How well do first-principles methods describe C6H16MgO8 (P21/c)?

### Volume
| source | value | notes |
|---|---|---|
| measured | 8.87 Å³/atom | 293 K, diffraction |
| r²SCAN+rVV10 | 8.37 Å³/atom | calculated |